Calculated properties

Calculations on BaCF2O3Zn [P63/m] with DFT-HSE06 yield a calculated band gap Eg of 7.15 eV.
With DFT-HSE06, we obtain for defect chalcopyrite manganese gallium selenide a calculated band gap Eg of 2.70 eV. Experiment gives MnGa2Se4 (I-4) a band gap of 2.67 eV (defective chalcopyrite, single crystal, 0 K, temperature-dependent optical absorption).
With DFT-r2SCAN, we obtain for GaTi2 [P63/mmc] a calculated band gap Eg of 0.00 eV.
Calculations on BBa3O3Sb [P63/mmc] with DFT-HSE06 yield a calculated band gap Eg of 2.38 eV.
Calculations on tungsten digermanide [I4/mmm] with DFT-HSE06 yield a calculated band gap Eg of 0.00 eV.
Calculations on pyrite-type N2Si with DFT-HSE06 yield a calculated band gap Eg of 6.73 eV.
With DFT-HSE06, we obtain for stannite-type CuGaSe4Zn2 a calculated band gap Eg of 1.80 eV.
With HSE06+D3, we obtain for InS3Sc [Cmc21] a calculated band gap Eg of 2.61 eV.
Calculations on ScAl2CON [R-3m] with DFT-HSE06 yield a calculated band gap Eg of 1.09 eV.
With DFT-HSE06, we obtain for α-quartz germanium dioxide a calculated band gap Eg of 5.47 eV. Experimentally, GeO2 (P3121) has a band gap of 6.6 eV (hexagonal, quartz type).
Calculations on chalcopyrite magnesium silicon arsenide with TASK yield a calculated band gap Eg of 2.09 eV. Experimentally, it has a band gap of 1.83 eV.
With DD-r2SCANH with spin-orbit coupling, we obtain for zinc-blende gallium arsenide a calculated band gap Eg of 1.26 eV. When GaAs (F-43m) is measured, the band gap is 1.42 eV (zincblende, 300 K, spectroscopic ellipsometry).
Calculations on Ba4F6O [P42/nmc] with DFT-HSE06 yield a calculated band gap Eg of 5.08 eV.
With DFT-HSE06, we obtain for carbon tetrafluoride [C2/c] a calculated band gap Eg of 12.16 eV.
Calculations on AsInSi [Imm2] with DFT-HSE06 yield a calculated band gap Eg of 1.17 eV.
With evGW0, we obtain for Cd2Sb2O7 [Fd-3m] a calculated band gap Eg of 3.03 eV.
Calculations on CdHgSSe [R3m] with r2SCAN+rVV10 yield a calculated band gap Eg of 0.18 eV.
Calculations on IrO16Ru7 [Immm] with DFT-r2SCAN yield a calculated band gap Eg of 0.00 eV.
With DFT-HSE06, we obtain for Ge3Mg2O8 [P63mc] a calculated band gap Eg of 4.79 eV.
Calculations on BeHgS2 [I-42d] with DFT-HSE06 yield a calculated band gap Eg of 2.49 eV.
With DFT-r2SCAN, we obtain for B2CoTa2 [P4/mbm] (spin polarisation off) a calculated band gap Eg of 0.00 eV.
Calculations on Cl6PaSr [R-3] with DFT-HSE06 yield a calculated band gap Eg of 3.38 eV.
Calculations on antifluorite lithium oxide with DFT-HSE06 yield a calculated band gap Eg of 6.66 eV. Experiment gives Li2O (Fm-3m) an optical gap of 6.6 eV (optical absorption).
With DFT-PBEsol, we obtain for NTi2Zn MAX phase a calculated band gap Eg of 0.00 eV.
Calculations on sphalerite-type cadmium selenide with DFT-HSE06 yield a calculated band gap Eg of 1.52 eV. Experiment gives it a band gap of 1.7 eV (zincblende, 300 K).
With DFT-HSE06, we obtain for Pb3SnTe4 [Pm-3m] (remark: without spin-orbit coupling) a calculated band gap Eg of 0.36 eV.
Calculations on Ca4O5Sr [C2/m] with DFT-HSE06 yield a calculated band gap Eg of 5.16 eV.
With DFT-r2SCAN, we obtain for Sr2RhO4 [I4/mmm] a calculated band gap Eg of 0.00 eV.
With GW (G0W0@r2SCAN), we obtain for TlYS2 [R-3m] a calculated band gap Eg of 2.55 eV.
With DFT-HSE06, we obtain for cubic lead zirconate [Pm-3m] a calculated band gap Eg of 3.48 eV.
With DD-r2SCANH with spin-orbit coupling, we obtain for KCdGeAs2 [P-1] a calculated band gap Eg of 1.51 eV.
Calculations on erniggliite (As2S6SnTl2) with HSE06 with spin-orbit coupling yield a calculated band gap Eg of 1.64 eV. When As2S6SnTl2 (P-3) is measured, the band gap is 1.68 eV (powder, diffuse reflectance).